{"formula": "beta-TiCu3", "xc": "DFT (r2SCAN)", "energy of formation [eV per atom]": -0.1}
{"formula": "KNbO3", "sg": "P4mm", "xc": "hybrid DFT (HSE06)", "energy of formation [eV per atom]": -2.7, "experiment": "KNbO3 (orthorhombic perovskite, Amm2): formation enthalpy -1336 kJ/mol (powder, 298 K, oxide melt solution calorimetry with thermochemical cycle)"}
{"formula": "Nb3Ni4", "sg": "I4/mmm", "xc": "RPA@r2SCAN", "energy of formation [eV per atom]": -0.2}
{"formula": "NiAg6Al", "sg": "P4/mmm", "xc": "DFT (r2SCAN)", "energy of formation [eV per atom]": 0.1}
{"formula": "VNi2Al", "sg": "Fm-3m", "xc": "DFT (LDA)", "energy of formation [eV per atom]": -0.4}
{"formula": "Rh4NiSi2", "sg": "R-3m", "xc": "MACE-MPA-0 (machine-learned potential)", "energy of formation [eV per atom]": -0.6}
{"formula": "TiSnPt10P2", "sg": "I4/mmm", "xc": "DFT (LDA)", "remark": "doubtful: it includes the strain energy of another functional's geometry", "energy of formation [eV per atom]": -0.5}
{"formula": "IrSeF", "sg": "P3m1", "xc": "PET-MAD-S 1.6+D3(BJ) (machine-learned potential)", "energy of formation [eV per atom]": -0.8}